crystal & symmetry & system & measured & functional & remark & result \\
\hline
BiSb5Te9 & P3m1 & - & - & r²SCAN+D3(BJ) & - & volume per atom 33.1 A^3/atom \\
RuNiAl2 & P4/mmm & - & - & MACE-MPA-0 (machine-learned potential) & - & compression modulus 176 GPa \\
LiScZr2O6 & R3 & - & - & GGA-PBEsol & - & wavenumber of the lowest-lying optical phonon at the Brillouin zone centre (negative if imaginary) 162.6 1/cm; relative permittivity εr (electronic contribution, averaged over directions) 4.723; directionally averaged long-wavelength refractive index 2.173; birefringence (ne − no) -0.057 \\
Ca2FeMoO6 & I4/m & in the unit cell of Sr2FeMoO6 & unstrained Ca2FeMoO6 (P21/c): ordered moment = 4 μB (for Fe, neutron diffraction) & WC & - & density of states within about 0.2 eV of the Fermi energy 0.207 states/eV per atom; spin polarization near EF -100 %; largest local spin magnetic moment μ_spin 3.696 μB \\
Co2Pt6Ni & Fmmm & - & - & PET-OMat-S (machine-learned potential) & - & volume per atom 14.2 A^3/atom \\
NbPt3 & I4/mmm & +2.4% biaxial strain parallel to (001) & - & LDA & doubtful: the average over energy may be far from the value at the Fermi level itself, and can even change the other way & density of states within about 0.2 eV of the Fermi energy 0.498 states/eV per atom \\
Ta2TiSi3C6 & P3m1 & - & - & PET-OMat-S (machine-learned potential) & - & volume per atom 12.2 A^3/atom \\
Hf3IrAu2Al3 & P-62m & - & - & PET-OMat-S (machine-learned potential) & - & modulus of rigidity (Hill average) 63.79 GPa; modulus of elasticity (Hill average) 166.3 GPa; second-order elastic constant C11 210.3 GPa; second-order elastic constant C12 87.68 GPa; second-order elastic constant C13 118.0 GPa; second-order elastic constant C33 204.0 GPa \\
Ti2CoSi2 & P4/mbm & - & - & GGA-PBEsol & - & second-order elastic constant C33 292.3 GPa; second-order elastic constant C44 141.1 GPa; νH 0.225; longitudinal sound velocity vl (polycrystalline) 8.100 km s⁻¹; transverse acoustic velocity vT in polycrystalline form 4.824 km s⁻¹; elastic Debye temperature θD 668.9 K \\
Heusler MnCo2Si & Fm-3m & - & saturation moment per atom = 1.27 μB (full-Heusler, bulk) & HSE & - & magnetic moment per atom 1.25 Bohr magnetons per atom \\
NbCrN & P4/nmm & - & - & RPA@r²SCAN & - & ΔEf -0.83 eV/atom \\
niobium disulphide & R-3m & +4.5% uniaxial deformation along [1-100] & - & OFR2 & - & density of states within about 0.2 eV of the Fermi energy 0.653 states/eV per atom; mean magnitude of the group velocity on the Fermi surface 4.094 10⁵ m/s \\
V3CrC4 & P4/mmm & - & - & GGA-PBEsol & - & ΔEf -0.38 eV/atom \\
NaFeH3 & P63/mmc & moments alternating up-down-up-down & - & r²SCAN+SOC & - & largest local spin magnetic moment μ_spin 0.002 μB \\
Nb4Mo3Ir2 & P-3m1 & - & - & MS-PBEl & - & density of states within about 0.2 eV of the Fermi energy 0.865 states/eV per atom \\
BeHgSiSe4 & I-4 & in the unit cell of BeHgGeSe4 & - & r²SCAN & - & mean distance to the closest neighbouring atom 2.337 angstrom; average of the 4 shortest interatomic distances from the Si site 2.300 angstrom \\
Pd3AuSn2Sb6 & R-3 & - & - & r²SCAN & - & cell parameter a 9.306 angstrom; lattice constant c 11.38 angstrom; volumetric mass density 8.659 g/cm3; mean distance to the closest neighbouring atom 2.696 angstrom \\
Ni5Cu4Ge2Sb & P3m1 & - & - & vdW-DF3-opt1 & - & theoretical band gap 0.00 eV \\
NbW2Pt2Al4 & C222 & under an applied pressure of 4 GPa & - & HSE03 & - & volume per atom 15.2 A^3/atom \\
Fe3Ni & Cmmm & - & - & GGA-PBEsol & - & ΔEf 0.02 eV/atom \\
HfPd2NiGe2 & P-4m2 & - & - & GGA-PBEsol & - & density of states within about 0.2 eV of the Fermi energy 0.656 states/eV per atom \\
NaSbTe2 & Fdd2 & - & - & HSE & - & volume per atom 32.3 A^3/atom \\
Ti2Si2MoC5 & P3m1 & ordered, space group P3m1, 12% unlike pairs & - & vdW-DF3-opt1 & doubtful: it includes the strain energy of another functional's geometry & energy measured from that of the P3m1 ordering with an unlike-pair fraction of 25% 11.32 meV atom⁻¹ \\
Zr2InN & P63/mmc & -1.6% biaxial strain in the (0001) plane & - & GGA-PBEsol & - & theoretical band gap 0.00 eV \\
In2Sc3Ga2P7 & I4mm & - & - & GGA-PBEsol & - & density of states within about 0.4 eV of the Fermi energy 0.345 states/eV per atom \\
BaClI & C2/m & - & - & HSE & - & theoretical band gap 5.29 eV \\
Fe5Ge & P4/mmm & - & - & PET-OMat-S (machine-learned potential) & - & volume per atom 11.8 A^3/atom \\
B2 VRu & Pm-3m & at 8 GPa & - & HSE & - & density of states within about 0.2 eV of the Fermi energy 1.147 states/eV per atom; mean magnitude of the group velocity on the Fermi surface 4.100 10⁵ m/s \\
HfV2NiSi4 & Pm & - & - & r²SCAN & - & volume per atom 13.7 A^3/atom \\
PtCu2 & C2/m & under an applied pressure of 16 GPa & - & r²SCAN & - & density of states within about 0.2 eV of the Fermi energy 0.377 states/eV per atom \\
Hf6TlGaN & F-43m & - & - & MVS & - & density of states within about 0.2 eV of the Fermi energy 0.790 states/eV per atom \\
NbPt2Al5 & I4/mmm & - & - & HSE & - & second-order elastic constant C33 242.0 GPa; second-order elastic constant C44 86.42 GPa; νH 0.290; longitudinal sound velocity vl (polycrystalline) 5.318 km s⁻¹; transverse acoustic velocity vT in polycrystalline form 2.894 km s⁻¹; elastic Debye temperature θD 387.1 K \\